Computed values

Task: estimate the HSE06 result for Cs6OPo2 (P-3m1, No. 164).
Answer: computed energy gap 2.20 eV

Q: What does r2SCAN give for Ti3Al (I4/mmm) (on the lattice of Ti3In)?
A: The computed energy gap is 0.00 eV.
Experimentally, unstrained Ti3Al (P63/mmc) has a band gap of 0 eV (metallic, no gap).

Task: estimate the HSE06 result for In3Al2P2Sb3 (R3m, No. 160).
Answer: computed energy gap 0.00 eV

Task: estimate the LDA result for Sr2Hf3S8 (C2/m, No. 12) (at 6 GPa).
Answer: computed energy gap 1.35 eV

Q: What does DD-PBE0 give for Ba2PdH4 (I4/mmm)?
A: The computed energy gap is 2.49 eV.

Q: What does HSE06 give for SnSi5C2 (Amm2, No. 38)?
A: The computed energy gap is 0.00 eV.

Q: What does HSE06 give for orthorhombic tridymite (SiO2) (C2221, No. 20) (uniaxially strained by -0.8% along [100])?
A: The computed energy gap is 7.41 eV.
As measured, unstrained SiO2 (quartz, P3121) has a band gap of 9.3 eV (single crystal, 298 K, indirect).

Q: What does r2SCAN give for MnPtF6 (R-3, No. 148)?
A: The computed energy gap is 1.48 eV.

Q: What does HSE06 give for Ba2TiPdO6 (Fm-3m)?
A: The computed energy gap is 1.98 eV.

Task: estimate the HSEsol result for RhPt5 (C2/m, No. 12) (uniaxially strained by +1.2% along [100]).
Answer: computed energy gap 0.00 eV

Q: What does HSE06 give for RbAg2AuS2 (C2/m, No. 12)?
A: The computed energy gap is 2.56 eV.

Task: estimate the HSEsol result for MgIr3 (Imm2, No. 44).
Answer: computed energy gap 0.00 eV

Task: estimate the HSE06 result for B1 BaO.
Answer: computed energy gap 3.28 eV
In the lab, it shows a band gap of 3.8 eV (cubic, 300 K).

Q: What does TASK give for RaSnF6 (R-3, No. 148) (at 12 GPa)?
A: The computed energy gap is 7.96 eV.

Q: What does PBEsol give for Pt2CuGa (P4/mmm) (on the lattice of Pt2CuAl)?
A: The computed energy gap is 0.00 eV.

Q: What does HSE06 give for Nb2Cr3Mo (R-3m) (-0.5% biaxial strain in the (0001) plane)?
A: The computed energy gap is 0.00 eV.

Q: What does PBEsol give for BaIrGeO6 (P312) (remark: not the ground state)?
A: The computed energy gap is 0.00 eV.

Q: What does HSE06 give for CsSnCl2Br (Cm, No. 8)?
A: The computed energy gap is 2.46 eV.
Measurements on CsSnCl2Br (alloy, Pm-3m) find a band gap of 2.42 eV (diffuse reflectance).

Q: What does HSE06 give for ZnGa2SnN4 (I-42m)?
A: The computed energy gap is 1.93 eV.

Q: What does HSEsol give for Mg3Pt2PdGa3 (P-62m, No. 189)?
A: The computed energy gap is 0.00 eV.

Task: estimate the HSE06 result for MgCdSTe (P3m1, No. 156).
Answer: computed energy gap 1.58 eV

Task: estimate the r2SCAN result for LiBiW2O8 (I-4, No. 82).
Answer: computed energy gap 3.37 eV

Task: estimate the HSE06 result for SnNi3Ge2 (P6/mmm, No. 191).
Answer: computed energy gap 0.00 eV

Q: What does r2SCAN give for Sr2HfSe4 (Pbam)?
A: The computed energy gap is 1.42 eV.